DFT results

When F6NO2Pd in Cmmm (at 1.5 GPa) is calculated with rVV10, the net magnetic moment μ is 0.1 μ_B/atom.
We ran AM05+SOC on AsCoLa in I41md and found that its net magnetic moment μ is 0.1 μ_B/atom.
We ran DFT-HSE06 on Au4Mn in C2/m (remark: not the ground state) and found that its net magnetic moment μ is 0.0 μ_B/atom. As measured, Au4Mn (I4/m) has a net moment of 0.82 μB/atom (at 4 K, by SQUID magnetometry, on a polycrystal).
We ran DFT-r2SCAN on Ni2Pd7 in Fmmm (remark: doubtful: two programs disagree under PBEsol) and found that its net magnetic moment μ is 0.5 μ_B/atom.
We ran DFT-r2SCAN on CuGaMn in P63/mmc (biaxially strained by +2.4% in the (11-20) plane, cell otherwise fixed) and found that its net magnetic moment μ is 1.2 μ_B/atom.
We ran DFT (LDA) on MgMn3SeSTe2 in Pm (on the lattice of MgCd3SeSTe2) and found that its net magnetic moment μ is 1.9 μ_B/atom.
When triiron aluminide (Fe3Al) in Fm-3m (-1% (001) biaxial strain) is calculated with TASK, the net magnetic moment μ is 2.0 μ_B/atom. As measured, unstrained Fe3Al (Fm-3m) has a saturation moment per atom of 1.3 μB.
We ran HSE12s on Co2NbRu in P4/mmm (fixed VRuCo2 cell) and found that its net magnetic moment μ is 0.7 μ_B/atom.